formula, space group, system, functional, remark, V/N [Å3/atom], lab value
chalcopyrite MgSnP₂, -, -, PBEsol, -, 25, -
SiSe2, Ibam, -, r2SCAN+D3(BJ), doubtful: it relaxed to a cell whose proportions differ from the given one's by over 8%, 28, volume 28.28 Å³/atom (diffraction)
In₆PAs₅, No. 156, -, GFN1-xTB (tight binding), -, 28, -
Li₂SnPbBr₆, No. 6, -, rev-vdW-DF2, -, 31, -
Cs₂LiInCl₆, No. 164, under uniaxial strain of +0.75% in the [11̄00] direction, r2SCAN, -, 29, unstrained Cs2LiInCl6 (R-3m): volume 28.02 Å³/atom (diffraction)
IrB, Cmcm, -, HSEsol, -, 11, -
NbNi₂, No. 71, (001) plane strained biaxially by +2.4%, vdW-DF-cx, -, 13, -
AgAl₃, No. 47, -, LDA, -, 16, -
AgAlSe₂, No. 84, -, PBEsol, -, 28, AgAlSe2 (I-42d): volume 23.83 Å³/atom (diffraction)
NaGeCl3, R3c, +1.5% biaxial strain in the (0001) plane, vdW-DF2, -, 28, -
MnRu₂Sn, No. 123, -, HSE06, -, 15, -
NiRhF6, R-3, +2.4% biaxial strain in the (0001) plane, PBEsol, -, 12, -
GaAl₂N₃, No. 139, (001) plane strained biaxially by +1.6%, r2SCAN, -, 9, -
Ba₂SrCaS₄, No. 65, -, vdW-DF-C09, -, 29, -
Mg2STe, I-42d, -, PBEsol, -, 27, -
CaFeO2, P4/mmm, -, PBEsol, -, 11, volume 12.69 Å³/atom (diffraction)
CdMg₃S₄, No. 166, -, r2SCAN+rVV10+SOC, -, 18, -
CdSnZn₂Te₄, No. 12, (010) plane strained biaxially by +3%, r2SCAN, -, 27, -
LaZnAuAg, No. 160, -, SevenNet-l3i5 (machine-learned potential), -, 23, -
Sr2ThLi2Se5, C2/m, -, r2SCAN+SOC, -, 26, -
TaNb₃S₈, No. 12, -, LDA, -, 18, -
HfTi₂C, No. 65, -, r2SCAN, -, 16, -
Ag₂GeTe₃, No. 44, -, PBEsol, -, 30, -
Zr4V2C3, P31m, -, HISS, -, 15, -
CaIn2B2O7, R32, at 2 GPa, TPSS, -, 16, -
BaCaIr₂Ge₆, No. 38, under 12 GPa, PBEsol, -, 18, -
BaLaPd₂Sb₂, No. 164, -, WC, -, 27, -
NaInZrSe₃, No. 11, -, HSE06, -, 26, -
Ti₂CdN, No. 63, -, r2SCAN, -, 14, -
Pb₅STe₄, No. 160, -, LDA, -, 39, -
AgAlS2, P3m1, -0.5% biaxial strain in the (10-10) plane, r2SCAN+D3(BJ), -, 18, unstrained AgAlS2 (P3m1): volume 18.14 Å³/atom (diffraction)
γ-SrRh₂As₂, -, -, PBEsol, -, 19, -